DFT results

DFT-r2SCAN run on Ni5Ge3 (space group C2/c, monoclinic), (001) surface, spin-unpolarized finished: vacuum work function = 4.79 eV
r2SCAN+rVV10 run on Zr3AlO (space group Pm-3m, cubic) finished: D_calc = 6.06 g cm⁻³, formation energy with respect to competing phases = 157 meV atom⁻¹, crystal binding energy relative to isolated atoms = 6.20 eV per atom, density of states at the Fermi level = 1.01 per eV per atom
RPBE run on HfPdAu2 (space group Pmmn, orthorhombic), (001) surface finished: DFT-RPBE adsorption energy Ead of molecularly adsorbed H2O = -0.39 eV
DFT-r2SCAN run on Ba3Ho4O9 (space group R32, rhombohedral) finished: cell volume per atom = 16.8 Å³/atom [expt.: Ba3Ho4O9 (R3): volume = 16.86 Å³/atom (diffraction)]
DFT-r2SCAN run on Nd2CuIn3 (space group P3m1, trigonal), (10-13) surface finished: surface energy γ = 1.05 J m-2
DFT-r2SCAN run on Ca3Co2O7 (space group Cmc2_1, orthorhombic) finished: G-modulus = 70 GPa, modulus of elasticity = 184 GPa
DFT-r2SCAN run on olivine-type CaYGaO4 finished: G-modulus = 60 GPa, modulus of elasticity = 156 GPa
DFT-r2SCAN run on LiNi2Sn (space group Fm-3m, cubic), (331) surface, spin-unpolarized finished: vacuum work function = 3.81 eV
a search for surface states (r2SCAN) run on Cu4CdZnSi2S8 (space group P-42m, tetragonal) finished: calculated intrusion of empty surface bands into the bulk gap = 0.00 eV, calculated energy by which filled surface states extend into the bandgap = 0.00 eV, calculated part of the energy gap Eg taken up by surface states = 0.00 eV
DFT-r2SCAN run on Zr2GaSi (space group Amm2) finished: B0 = 135 GPa
the study of adsorption in HSE06 (starting from r2SCAN's structures) run on cubic GaN, (110) surface finished: energy of oxygen adsorption with the Heyd–Scuseria–Ernzerhof (HSE06) functional = 2.68 eV, energy of sulfur adsorption with the Heyd–Scuseria–Ernzerhof (HSE06) functional = -0.10 eV, oxygen adsorption energy minus sulfur adsorption energy with the HSE06 hybrid functional = 2.78 eV
RPBE run on HfPd8 (space group I4/mmm, tetragonal) finished: Ead of H using RPBE = -0.29 eV
r2SCAN+rVV10 run on SrRh3Ge2 (space group P6/mmm, hexagonal), (11-21) surface finished: vacuum work function = 4.18 eV
DFT-r2SCAN run on TlCu4Te3 (space group P4/mmm), (001) surface finished: vacuum work function = 3.66 eV
r2SCAN+rVV10 run on hexagonal ZnTe (space group P6_3mc, hexagonal) finished: G-modulus = 25 GPa, modulus of elasticity = 64 GPa [expt.: ZnTe (F-43m): shear modulus = 23.4 GPa, Young's modulus = 61.1 GPa]
DFT-r2SCAN run on CaZrPd2 (space group Fm-3m, cubic) finished: G-modulus = 32 GPa, modulus of elasticity = 87 GPa
r2SCAN+rVV10 run on KLa2CuSe4 (space group Cmcm, orthorhombic) finished: cell volume per atom = 28.5 Å³/atom
DFT-r2SCAN run on Zr3Ni2Ge3 (space group Cmcm, orthorhombic) finished: D_calc = 7.73 g cm⁻³, formation energy with respect to competing phases = 31 meV atom⁻¹, crystal binding energy relative to isolated atoms = 5.58 eV per atom, density of states at the Fermi level = 0.50 per eV per atom
DFT-r2SCAN run on Hg2CdTe2Se (space group Cmc2_1, orthorhombic) finished: B0 = 43 GPa
DFT-r2SCAN run on Zr3OsO (space group Cmcm, orthorhombic) finished: G-modulus = 81 GPa, modulus of elasticity = 211 GPa
DFT-r2SCAN run on RuIr (space group P-6m2, hexagonal) finished: ΔEf = -0.03 eV per atom
DFT-r2SCAN run on Sc5MgGa3 (space group P6_3/mcm, hexagonal), (10-12) surface finished: surface energy γ = 1.38 J m-2
DFT (LDA) run on Zr2NiGe2 (space group C2/m, monoclinic), (001) surface, spin-unpolarized finished: surface energy γ = 2.02 J m-2
RPBE run on Ba4Bi3 (space group I-43d, cubic), (310) surface (remark: relaxed again to a volume 8% larger than its try's) finished: Ead of N using RPBE = 0.61 eV